Calculated properties

DFT (PBEsol) run on rhombohedral BiAlO3 (space group R3c), +4.5% shear strain between [1-100] and [11-20] finished: energy difference ΔE with respect to the unstrained lattice = 6.467 meV atom⁻¹, shearing stress (τ) = 4.182 GPa
r²SCAN+D3(BJ) run on tetragonal LiCa₂AsO (space group P4/mmm) finished: electron band mass = 0.22 m₀
DFT (PBEsol) run on monoclinic Cu₂CdGeSe₃Te (space group Cm), +1% uniaxial strain along [010] (remark: without LO-TO splitting) finished: highest Γ-point phonon frequency = 250 cm-1
r²SCAN+SOC run on orthorhombic RuIr₃ (space group Fmmm) finished: density of electronic states g(E) within roughly 0.4 eV on either side of the Fermi level = 0.886 states/eV per atom
DFT (r2SCAN) run on orthorhombic CaAg₂ (space group Imma), +1.5% biaxial strain in the (010) plane finished: density of electronic states g(E) within roughly 0.2 eV on either side of the Fermi level = 0.355 states/eV per atom, energy difference ΔE with respect to the unstrained lattice = 3.854 meV atom⁻¹, mean biaxial stress (tension positive) = 1.684 GPa
SevenNet-0 (machine-learned potential) run on kesterite BeCu₂SnSe₄ finished: cell volume per atom = 22.0 Å^3/atom
PET-OMAD-S (machine-learned potential) run on cubic Y₂CuPt (space group Fm3̄m) finished: heat of formation = -0.75 eV/atom
SevenNet-l3i5 (machine-learned potential) run on tetragonal Ta₂W₂Mo (space group I4mm), +3% uniaxial strain along [100] finished: energy difference ΔE with respect to the unstrained lattice = 6.780 meV atom⁻¹, applied uniaxial stress (σ > 0 for tension) = 4.191 GPa
DFT (PBEsol) run on tetragonal Rb₂HfBrI₅ (space group I4mm) finished: heat of formation = -1.46 eV/atom
hybrid DFT (HSE06) run on monoclinic K₂CaCd₂Te₄ (space group C2/m) finished: calculated E_g = 2.09 eV
r²SCAN+SOC run on pyrochlore Lu₂V₂O₇ finished: net magnetization = 0.18 μB per atom [experiment: net moment 0.176 μB/atom (at 5 K, by magnetisation measurements, on a polycrystal)]
HISS run on tetragonal Rh₂ZnIn (space group P4/mmm), -1% biaxial strain in the (110) plane finished: calculated E_g = 0.00 eV
DFT (LDA) run on CaCdCu4O6 (space group Pmm2) finished: density of electronic states g(E) within roughly 0.4 eV on either side of the Fermi level = 0.286 states/eV per atom
PBE0-1/3 run on rhombohedral LiThNSe (space group R3̄m) finished: single-crystal elastic constant C33 = 130.5 GPa, single-crystal elastic constant C44 = 49.94 GPa, polycrystalline Poisson's ratio ν (Hill average) = 0.257, longitudinal wave speed c_L in a polycrystal = 4.527 km s⁻¹, transverse sound velocity v_t of the polycrystalline aggregate = 2.589 km s⁻¹, Θ_D (elastic) = 321.7 K
MACE-MPA-0 (machine-learned potential) run on CrMnAl (space group I4mm) (remark: without LO-TO splitting) finished: highest Γ-point phonon frequency = 320 cm-1
r²SCAN+D3(BJ) run on Ba3La2Y2O9 (space group R3) finished: one-third of the trace of the high-frequency dielectric tensor = 3.928, polarization-averaged long-wavelength refractive index = 1.982, Δn (n_e − n_o) = 0.026
DFT (PBEsol) run on alpha-sodium azide finished: heat of formation = -0.18 eV/atom [experiment: NaN3 (R-3m): formation enthalpy 21.7 kJ/mol, or 0.0562 eV/atom (298.15 K)]
DFT (r2SCAN) run on tetragonal BaScPt₂Zn (space group I4̄m2) finished: calculated density = 9.507 g/cm³, average distance from each atom to its closest neighbor = 2.815 Å, lattice parameter a = 4.307 Å, cell length c = 12.01 Å, average distance from the Ba site to its 16 nearest neighbors = 3.525 Å
rev-vdW-DF2 run on tetragonal MgCd₅Ir₄Ag₂ (space group I4/mmm) (remark: doubtful: it includes the strain energy of another functional's geometry) finished: mixing energy relative to Mg₃Ir₂Ag and Cd₃Ir₂Ag in the P4/mmm structure = -9.028 meV atom⁻¹
hybrid DFT (HSE06) run on monoclinic Co₂CuAl₅ (space group Pm) finished: calculated E_g = 0.00 eV
DFT (r2SCAN) run on tetragonal LiTaN₂ (space group I4̄2d) finished: cell volume per atom = 13.1 Å^3/atom
DFT (PBEsol) run on cubic CoMo (space group Pm3̄m) (remark: not the ground state) finished: density of electronic states g(E) within roughly 0.2 eV on either side of the Fermi level = 1.744 states/eV per atom, electron spin polarization in an energy window around E_F = -31.47 %, maximum local spin moment = 1.401 μB
DFT (r2SCAN) run on tetragonal Hf₂AgNi₃Al₂ (space group P4̄m2) finished: calculated E_g = 0.00 eV
mBJ run on trigonal Ba₂CaSe₃ (space group P3̄m1) finished: electron band mass = 0.49 m₀